DFT results

compound  symmetry  case  theory  volume [Å³/atom]  measured
hexagonal WO3  P6/mmm, hexagonal  -  LDA  15  volume 14.99 Å³/atom (diffraction)
CaH2GeO4  I-42d, tetragonal  external pressure of 6 GPa  CHGNet 0.3.0 (machine-learned potential)  10  -
MnSe  P63/mmc  +1% biaxial strain in the (10-10) plane  MACE-MPA-0 (machine-learned potential)  20  unstrained MnSe (P63mc): volume 24.70 Å³/atom (diffraction)
B2 NiMn  -  -3% axial strain in the [111] direction  revPBE  13  unstrained NiMn (Pm-3m): volume 13.23 Å³/atom (diffraction)
InGaPAs  P3m1, trigonal  -  GFN1-xTB (tight binding)  24  -
ZrSiC2  P3m1, trigonal  -  PET-OMat-S (machine-learned potential)  13  -
SrBi  Cmcm, orthorhombic  external pressure of 1.5 GPa  GGA-PBEsol  34  -
ordered In0.75Al0.25Sb  Cm, monoclinic  (010) in-plane biaxial strain of +1%  r²SCAN  34  -
PbZnSSe  Pmm2, orthorhombic  -  WC  25  -
delafossite CuInO2  R-3m, rhombohedral  -  optB88-vdW  14  volume 13.60 Å³/atom (diffraction)
PtNiCu2  C2/m, monoclinic  -  EAM (force field)  12  -
Pb2ZrSnO6  P4mm, tetragonal  P4mm configuration, 33% heteroatomic pairs  r²SCAN  14  -